DFT results

hybrid DFT (HSE06) gives Au$_3$AgLi$_4$Te$_4$ (space group C2/m) a calculated E$_{gap}$ of 1.6 eV. rSCAN predicts that Sc$_4$Y$_3$LaSb$_4$ (space group I4mm) has a calculated E$_{gap}$ of 0.0 eV. DFT (PBEsol) predicts that SnZn$_2$O$_4$ (space group Cmmm) has a calculated E$_{gap}$ of 0.7 eV. hybrid DFT (HSE06) predicts that GaAl$_2$MoSc$_2$ (space group C2/m) (+3.6% shear deformation between [010] and [100]) has a calculated E$_{gap}$ of 0.0 eV. hybrid DFT (HSE06) predicts that MoTi$_2$C$_2$Si (space group P6$_3$mc) has a calculated E$_{gap}$ of 0.0 eV. r2SCAN0 gives Ta$_2$PbO$_6$ (space group P4/mmm) a calculated E$_{gap}$ of 4.4 eV. DFT (PBEsol) gives GaAg$_2$SrSi (space group I4mm) a calculated E$_{gap}$ of 0.0 eV. hybrid DFT (HSE06) gives wolframite-type MoNiO$_4$ ((001) in-plane biaxial strain of -3%, no out-of-plane cell relaxation) (remark: not the ground state) a calculated E$_{gap}$ of 2.7 eV. Measurements on unstrained MoNiO4 (P2/c) find a band gap of 1.7 eV (polycrystal, 295 K, optical reflectance edge). WC predicts that Al$_2$Cr$_3$Ti (space group P4/mmm) has a calculated E$_{gap}$ of 0.0 eV. HISS gives PdMn$_3$ (space group Pm$\bar{3}$m) a calculated E$_{gap}$ of 0.0 eV. DFT (r2SCAN) predicts that Au3In2GaO6 (space group C2/m) has a calculated E$_{gap}$ of 0.2 eV. TASK gives BeO (space group P42/mnm) a calculated E$_{gap}$ of 9.5 eV. Experimentally, BeO (P63mc) has a band gap of 10.4 eV. hybrid DFT (HSE06) gives R-Nb$_2$O$_5$ (space group C2/m) (-2% uniaxial deformation along [001]) a calculated E$_{gap}$ of 3.6 eV. Experimentally, unstrained Nb2O5 (phase not stated) has a band gap of 3.4 eV (approximate). DD-r2SCANH predicts that InFrO$_2$ (space group I$\bar{4}$2d) (uniaxial [100] strain of +2%, laterally clamped) has a calculated E$_{gap}$ of 4.2 eV. hybrid DFT (HSE06) predicts that AgYTeSe (space group Cmm2) has a calculated E$_{gap}$ of 1.4 eV. LC-ωPBE predicts that Al$_4$Ga$_3$P$_7$ (space group I$\bar{4}$m2) has a calculated E$_{gap}$ of 6.5 eV.